DFT results

Q: What does HSE12s give for V₂Ti₂O₇ (space group No. 227)?
A: The calculated band gap is 3.30 eV.

When unstrained B (phase not stated) is measured, the band gap is 1.58 eV (300 K).
Q: What does DFT-HSE06 give for α-B (space group No. 166) (+2.4% isotropic strain within the (112̄0) plane)?
A: The calculated band gap is 1.93 eV.

When MoSe2 (P63/mmc) is measured, the band gap is 1.1 eV (n-type).
Q: What does DFT (LDA) give for MoSe₂ (space group No. 166)?
A: The calculated band gap is 0.00 eV.

Task: estimate the HSE06+D3 result for C₆H₁₀N₄O (space group No. 2).
Answer: calculated band gap 5.12 eV

Q: What does MN12-SX give for Ba5As2OTe (space group P4/mmm)?
A: The calculated band gap is 0.97 eV.

Q: What does r2SCAN+D3(BJ) give for LiH2I (space group P21/m) (+1.5% biaxial strain in the (001) plane)?
A: The calculated band gap is 5.17 eV.

Task: estimate the mBEEF result for Ta2P3 (space group C2/m).
Answer: calculated band gap 0.00 eV

Q: What does DFT-HSE06 give for Li2AgAsSeS3 (space group Cm)?
A: The calculated band gap is 2.45 eV.

Q: What does DFT-HSE06 give for RbCsAg₂Te₂ (space group No. 164)?
A: The calculated band gap is 1.34 eV.

Q: What does DFT-HSE06 give for Cs₅KP₂ (space group No. 187)?
A: The calculated band gap is 0.35 eV.

Q: What does DFT-HSE06 give for RbAu2PSe4 (space group I222) (+2.25% biaxial strain in the (001) plane, other dimensions held)?
A: The calculated band gap is 2.22 eV.

Q: What does HSE06+D3 give for SiBr3At (space group Pmn21)?
A: The calculated band gap is 4.09 eV.

Task: estimate the evGW0@PBEsol result for Cs₂InBiBr₆ (space group No. 225) (+1% isotropic strain within the (001) plane).
Answer: calculated band gap 1.77 eV

Q: What does LAK give for In₄AsPSb₂ (space group No. 82) (under +2.25% shear between [001] and [110])?
A: The calculated band gap is 0.53 eV.

Task: estimate the DFT-HSE06 result for Be₂Zn₃S₅ (space group No. 160) (uniaxial strain ε = +1.2% along [0001]).
Answer: calculated band gap 3.82 eV

Task: estimate the DFT-PBEsol result for Mn₂CoGe (space group No. 216) (at p = 12 GPa).
Answer: calculated band gap 0.00 eV

Task: estimate the DFT (LDA) result for Cd4Hf3SnO12 (space group P-1) (-3% uniaxial strain along [001]).
Answer: calculated band gap 2.11 eV

Task: estimate the r2SCAN+D3(BJ) result for HfTaTeSSe₂ (space group No. 12) (-0.8% isotropic strain within the (010) plane).
Answer: calculated band gap 0.00 eV

Task: estimate the HSEsol result for Rh₄CuAl₅ (space group No. 123) (-2.4% isotropic strain within the (001) plane).
Answer: calculated band gap 0.00 eV

Q: What does r2SCAN+D3(BJ)-ATM give for Sr₄ZnCdSi₄O₂S₁₂ (space group No. 81) (under uniaxial strain of +3% in the [100] direction, other dimensions fixed)?
A: The calculated band gap is 3.60 eV.

Task: estimate the HISS result for Sn₂ZrSSe₅ (space group No. 156).
Answer: calculated band gap 1.48 eV

Task: estimate the HSE06+D3 result for C₄H₂₀B₄Cl₂N₂O₆ (space group No. 2).
Answer: calculated band gap 5.42 eV

Q: What does DFT (LDA) give for Ga2B4N3As3 (space group Amm2)?
A: The calculated band gap is 0.41 eV.

Measurements on unstrained PtCoO2 (delafossite 3R, R-3m) find a band gap of 0 eV (metallic, no gap).
Task: estimate the DFT-PBEsol result for PtCoO₂ delafossite (uniaxial strain ε = -1.5% along [0001]).
Answer: calculated band gap 0.00 eV